## B1 lead monosulfide, (110) biaxial strain, ε = +1%
r²SCAN results
calculated band gap: 0.66 eV
observed: unstrained PbS (Fm-3m): band gap 0.41 eV (powder, diffuse reflectance)

## MnNi$_{5}$Ga$_{2}$ [I4/mmm, #139]
MS-PBEl results
remark: not the ground state; doubtful: it includes the strain energy of another functional's geometry
enthalpy of formation: -0.27 eV/atom

## ordered Zr$_{0.5}$Ti$_{0.5}$PdSi$_{2}$ [Pm, #6]
r²SCAN results
shortest bond length from Ti to its first coordination sphere: 2.496 angstrom
maximum distance from Ti to its first-shell neighbors: 2.919 angstrom

## PtS [P42/m], -1% biaxial strain in the (100) plane
OFR2 results
calculated band gap: 0.24 eV
observed: unstrained PtS (P42/mmc): optical gap 0.8 eV (300 K, direct)

## Na3ScCl6 [R3], on the lattice of Na3LuCl6
GGA-PBEsol results
calculated lowest direct bandgap: 4.182 eV

## Pt4SiGe3 [Pmm2], on the lattice of Sn4SiGe3
vdW-DF-cx results
DOS near E$_{F}$ (about ±0.2 eV): 1.108 states/eV per atom

## blue gold (AuIn$_{2}$), uniaxially strained by -1.5% along [111]
HISS results
calculated band gap: 0.00 eV
observed: unstrained AuIn2 (Fm-3m): band gap 0 eV (a metal, no gap)

## AuPbSeF [P4/nmm, #129], with the lattice vectors of AgPbSeF
GGA-PBEsol results
incompressibility: 71 GPa

## BeAg2F4 [I-42m]
r²SCAN results
enthalpy of formation: -2.14 eV/atom

## α-silver gallate
SevenNet-0 (machine-learned potential) results
incompressibility: 128 GPa
observed: bulk modulus 169 GPa (3-layer polytype, powder, synchrotron XRD to 9.7 GPa)

## AgF$_{2}$H [R$\bar{3}$m, #166]
GGA-PBEsol results
electron effective mass m*: 0.55 m₀

## MgNi$_{2}$Ga [P4$_{2}$/mmc, #131]
SOGGA results
calculated band gap: 0.00 eV

## CaSnSeO$_{6}$ [P312, #149]
HSE results
electron effective mass m*: 0.45 m₀

## CoPd$_{5}$ [Cmmm, #65], at 2.5 GPa
r²SCAN results
spin polarization around the Fermi energy: -47.37 %
max. atomic spin moment m$_{s}$: 2.334 Bohr magnetons

## BaIrPtS$_{6}$ [P312, #149]
LDA results
calculated band gap: 0.00 eV

## SnSi$_{6}$C$_{3}$ [R3m, #160]
rev-vdW-DF2 results
volume: 14.8 A^3/atom

## NbTa$_{2}$Fe$_{3}$ [P4/mmm, #123]
OFR2 results
calculated band gap: 0.00 eV

## CoRuCu$_{10}$ [Cm, #8], Imm2 configuration
HSE results
calculated band gap: 0.00 eV

## HfPtS4 [I41md]
PET-MAD-S 1.6 (machine-learned potential) results
lowest ω$_{opt}$(Γ) (< 0 if imaginary): -45.60 cm-1

## SrMgAg$_{2}$In$_{2}$ [P$\bar{3}$m1, #164], (0001) biaxial strain, ε = -0.5%
r2SCAN+SOC results
remark: doubtful
total energy per atom referenced to zero strain: 0.654 meV atom⁻¹

## La2SbTe [Fd-3m]
PET-MAD-S 1.6 (machine-learned potential) results
isotropic aggregate V$_{P}$: 3.694 km s⁻¹
isotropic aggregate V$_{S}$: 2.001 km s⁻¹
Debye characteristic temperature from elastic data: 204.0 K

## C6H6INO [P21]
r2SCAN+D3(BJ) results
incompressibility: 12 GPa

## K2SiAs2 [Ibam]
GGA-PBEsol results
enthalpy of formation: -0.45 eV/atom

## Ni$_{3}$Si (trinickel silicide) [Pm$\bar{3}$m, #221]
HSE results
DOS near E$_{F}$ (about ±0.2 eV): 0.329 states/eV per atom
mean carrier speed at the Fermi energy: 1.933 10⁵ m/s
Hill shear modulus: 110.8 GPa
Hill-averaged Young's modulus: 287.1 GPa
elastic stiffness constant C$_{11}$: 338.1 GPa
elastic stiffness constant C$_{12}$: 183.4 GPa
observed: Young's modulus 139.3 GPa